Computed values

WRu3Al2 [P4/mmm], +2% biaxial strain in the (100) plane by LDA => average DOS within approximately ±0.2 eV of the Fermi level 0.540 states/eV per atom
Ti2PtAuIn2 [P-6m2] by BEEF-vdW => average DOS within approximately ±0.2 eV of the Fermi level 0.896 states/eV per atom
BaWF6 [Fm-3m] by PBEsol => Voigt–Reuss–Hill shear modulus 14.41 GPa, Young's modulus E in the Hill approximation 39.07 GPa, C11 114.0 GPa, C12 10.55 GPa, C44 3.71 GPa, ν_H 0.355
ordered SrAgP0.5As0.5 [P-6m2], at 2 GPa by HSE06 => unit-cell edge length a 4.451 angstrom, c-axis length 8.186 angstrom, crystal density 5.875 g/cc, average nearest-neighbor distance 2.802 angstrom, shortest center-to-vertex distance in the Sr coordination polyhedron 3.267 angstrom, maximum distance from Sr to its first-shell neighbors 3.303 angstrom
Pd4Mg3In5 [P-43m] by r2SCAN => lowest q = 0 optical phonon frequency ν_opt (minus sign if imaginary) 83.02 cm-1
PtSiS [Pca21], at 5 GPa by r2SCAN => V/N 16 Å3/atom
YCuAl2 [Cmcm] by PBEsol => ρ(300 K) 35 μΩ·cm
ScBiS2 [C2/c], -2.4% uniaxial strain along [010] by PBEsol (remark: without LO-TO splitting) => highest phonon wavenumber at q = 0 (without LO–TO splitting) 365 cm-1
ordered Hg0.4Zn0.6S0.4Se0.6 [R3m] by Stillinger-Weber (force field) (remark: without LO-TO splitting) => highest phonon wavenumber at q = 0 (without LO–TO splitting) 425 cm-1
Ti2NbMo3N6 [R3] by r2SCAN+SOC => average DOS within approximately ±0.4 eV of the Fermi level 0.342 states/eV per atom
half-Heusler titanium cobalt antimonide, -0.75% biaxial strain in the (001) plane by AM05 (remark: doubtful) => m_h* (harmonic average over directions) 0.766 m_0 [observed: unstrained TiCoSb (half-Heusler C1b, F-43m): hole mass = 1.9 m_e (single crystal, heavy holes, ARPES)]
SrSiAs2 [I-42d] by mBEEF => V/N 26 Å3/atom